Simulation summary

rutile iron(II) fluoride (+2% uniaxial deformation along [100]) was studied in r²SCAN0, where its theoretical VBM–CBM gap equals 4.64 eV.
trigonal ScIn₂GaN₄ (space group P3m1) (ε_biax = -1.2% in the (0001) plane) was studied in DFT (PBE), where its mean atomic volume equals 14.4 Å³/atom.
cubic RuRhGa₂ (space group Fm3̄m) was studied in WC, where its mean atomic volume equals 13.4 Å³/atom.
Within DFT (PBEsol), tetragonal HfZr₂TiO₈ (space group P4̄2m) (ε_biax = -0.75% in the (001) plane) (remark: doubtful) is found to have a directionally averaged hole effective mass (harmonic mean) of 2.381 m_0.
rhombohedral InScAsCl (space group R3m) (external pressure of 8 GPa) was studied in rev-vdW-DF2, where its mean atomic volume equals 23.4 Å³/atom.
Within rSCAN, cubic dibarium silicide (Ba₂Si) (space group Fm3̄m) (ε_biax = -0.75% in the (001) plane) (remark: doubtful: so small a gap may close between the k-points) is found to have a theoretical VBM–CBM gap of 0.09 eV.
tetragonal Pb₂AlNbO₆ (space group P4/mmm) was studied in HSE06@PBE, where its theoretical minimum direct band gap equals 2.465 eV.
A 2D form of cobalt chloride (CoCl₂) (biaxially strained in plane by +2.4%) was studied in DFT (PBEsol), where its highest spin magnetic moment among all atomic sites equals 2.534 Bohr magnetons.
orthorhombic Ti₂WMoSi₄ (space group Pmm2) (ε_biax = -3% in the (001) plane) was studied in DFT (PBEsol), where its first-shell W bond distance (max.) equals 2.958 Å and its strain perpendicular to the (001) plane equals 4.498 %.
Within PET-OMat-S (machine-learned potential), trigonal Ga₂AlAs₂Sb (space group P3m1) is found to have a lowest zone-center optical phonon frequency (negative if imaginary) of 46.55 cm⁻¹.
tetragonal AgSrN (space group P4₂/mmc) was studied in PET-MAD-S 1.6 (machine-learned potential), where its E_f equals -0.34 eV/atom.
TiGeO4 (space group Cmmm) (at 2.5 GPa) was studied in DFT (PBEsol), where its mean atomic volume equals 9.8 Å³/atom.
Within DFT-LDA, cubic Li₂NaAs (space group Fm3̄m) is found to have a mass per unit volume of 3.019 g/cm³, an avg. NN distance rNN of 2.713 Å, a length of lattice vector a of 6.265 Å and a mean bond length between the As site and its 8 nearest neighbours of 2.713 Å.
rhombohedral zinc silicon nitride (ZnSiN₂) (space group R3m) (ε_biax = -2.4% in the (0001) plane) was studied in PET-OMat-S+D3(BJ) (machine-learned potential), where its mean atomic volume equals 10.1 Å³/atom.
tetragonal Sr₂HfRuO₆ (space group I4/m) (ε_biax = -1% in the (100) plane) was studied in SevenNet-0 (machine-learned potential), where its strain energy per atom equals 2.193 meV per atom and its direction-averaged in-plane stress σip (positive for tension) equals -2.681 GPa.
rhombohedral barium titanate (space group R3m) was studied in DFT (PBE), where its mean atomic volume equals 13.5 Å³/atom. Experiment gives it a volume of 12.84 Å³/atom (diffraction).
orthorhombic Ta₅WC₆ (space group Cmmm) (-1% uniaxial deformation along [001]) was studied in DFT (PBE), where its mean atomic volume equals 11.0 Å³/atom.
Within GLLB-SC, monoclinic ordered MoSe₀.₂₅Te₁.₇₅ (space group Pm) is found to have a theoretical minimum direct band gap of 1.122 eV.
rammelsbergite (NiAs2) (space group Pnnm) was studied in DFT (PBEsol), where its length of lattice vector a equals 4.724 Å, its b lattice parameter equals 5.752 Å, its c lattice constant equals 3.535 Å, its mass per unit volume equals 7.209 g/cm³ and its avg. NN distance rNN equals 2.330 Å. As measured, NiAs2 (Pnnm) has a = 4.79 Å (oP6, on the paper's own axes) and a density of 7.1 g/cm³ (rammelsbergite, specific gravity).
Within DFT (PBEsol), w-aluminum nitride (ε_biax = +1% in the (0001) plane) is found to have a strain energy per atom of 2.814 meV per atom and a direction-averaged in-plane stress σip (positive for tension) of 4.356 GPa.
half-Heusler ScNiBi (space group F4̄3m) (ε_biax = -1.6% in the (001) plane) was studied in DFT (PBE), where its strain energy per atom equals 6.664 meV per atom and its direction-averaged in-plane stress σip (positive for tension) equals -3.255 GPa.
Pb3HfTi2O9 (space group Cmmm) (at 2 GPa) was studied in DFT-LDA, where its length of lattice vector a equals 5.566 Å, its b lattice parameter equals 16.69 Å, its c lattice constant equals 3.962 Å, its mass per unit volume equals 9.380 g/cm³ and its avg. NN distance rNN equals 2.071 Å.
CaBi2SnO6 (space group R-3) (-0.75% biaxial strain in the (0001) plane) was studied in DFT (PBE), where its CBM effective mass equals 0.57 m_0.
Within SevenNet-l3i5+D3(BJ) (machine-learned potential), monoclinic Na₂ZnHfO₄ (space group C2/m) (+2.4% shear deformation between [010] and [100]) is found to have a lowest zone-center optical phonon frequency (negative if imaginary) of 102.8 cm⁻¹.